Simulation summary

Formula  Symmetry  System  Functional  Remark  Result  expt.
RhSeI  P21/m  -  r²SCAN+rVV10  -  NN Rh–Se separation 2.43 angstrom; NN Rh–I separation 2.74 angstrom  -
zincblende BN  -  Br_{i} diffusion, q = +1  RPA+ on r²SCAN's orbitals  this method missed its lab check  migration energy Em for 3D transport 5.57 eV  -
m-HfO2  -  complex of Hf-site Al and Hf-site Sn (AlHf–SnHf)  HSE06  -  ε(0/−1) − Ev 0.82 eV; Ec − ε(0/−1) 4.87 eV; ε(−1/−3) − Ev 4.47 eV; Ec − ε(−1/−3) 1.22 eV  -
(011)-oriented WMo3 surface  Immm  outermost layer a half-occupied layer of Mo, subsurface Mo and W  r²SCAN  -  work function φ 3.61 eV  -
(10-10)-oriented ZrRu6P4 surface  P-6m2  outermost layer a half-occupied layer of Ru, subsurface 2 P  r²SCAN  -  work function φ 4.45 eV  -
Na3BP2  P21/c  Gd on Na's site, site 4e at 0.24 0.07 0.98, in the growth that favours it most  r²SCAN with HSE06 band edges  -  formation energy for EF in the middle of the band gap 2.27 eV  -
(101)-oriented Ca5InAl2 surface  I4/mcm  outermost layer a half-occupied layer of Ca, subsurface Ca and Al  r²SCAN  -  surface energy γ 0.82 J/m^2  -
DyNbO4  I41/a  Dy on Nb's site  r²SCAN with HSE06 band edges  -  non-4f unpaired-electron count for net charge +4 0.00; non-4f unpaired-electron count for net charge +3 1; non-4f unpaired-electron count for net charge +2 0.00; non-4f unpaired-electron count for net charge -1 1; non-4f unpaired-electron count for net charge -2 0.00  -
Ba3Si4P6  P2_1/m  P-site S (SP), 4f (0.29, 0.0, 0.18), growth limit minimizing the defect's ΔHf  r²SCAN with HSE06 band edges  -  formation energy for EF in the middle of the band gap 0.69 eV  -
DyAl3Cl12  P3_112  Al-site Mg (MgAl), 3b: 0.93, 0.07, 5/6  HSE06  further charges may be stable; 4f levels left out  ε(0/−1) − Ev 0.62 eV; Ec − ε(0/−1) 5.08 eV  -
WC-type NbN  -  dilute Nb-site La (LaNb)  r²SCAN  -  enthalpy of solution at saturation 4.59 eV; solute misfit volume 11.4 Å³ per solute atom  -
AgCuHgSiS4  I-4  Si-site P (PSi), at the chemical potential limit most favorable to the defect  r²SCAN with HSE06 band edges  -  formation energy for EF in the middle of the band gap 0.25 eV  -
rutile SnO2  P42/mnm  Si on Sn's site  r²SCAN with HSE06 band edges  -  luminescence band width at 300 K for capture of an electron by the defect with charge +1 0.64 eV  -
YCuS2  Pnma  -  r²SCAN  -  average volume per atom 20.7 A^3/atom  volume = 21.06 Å³/atom (diffraction)
wurtzite AlN  P63mc  Li on Al's site next to Ti on Al's site  r²SCAN  -  pair binding energy ((Li_{Al}-Ti_{Al})^{+1} formed from Li_{Al}^{0} + Ti_{Al}^{+1}, > 0 is attractive) 0.39 eV; pair binding energy ((Li_{Al}-Ti_{Al})^{0} formed from Li_{Al}^{-1} + Ti_{Al}^{+1}, > 0 is attractive) 0.86 eV; pair binding energy ((Li_{Al}-Ti_{Al})^{-1} formed from Li_{Al}^{-2} + Ti_{Al}^{+1}, > 0 is attractive) 1.35 eV; pair binding energy ((Li_{Al}-Ti_{Al})^{-2} formed from Li_{Al}^{-2} + Ti_{Al}^{0}, > 0 is attractive) 0.36 eV  -
Y5In2Bi2  Cmce  dilute-limit Zr incorporation  r²SCAN+rVV10  it replaces Y  enthalpy of solution at saturation 0.26 eV; solute misfit volume -10.3 Å³ per solute atom; magnetic moment of the solute atom 1.0 μB  -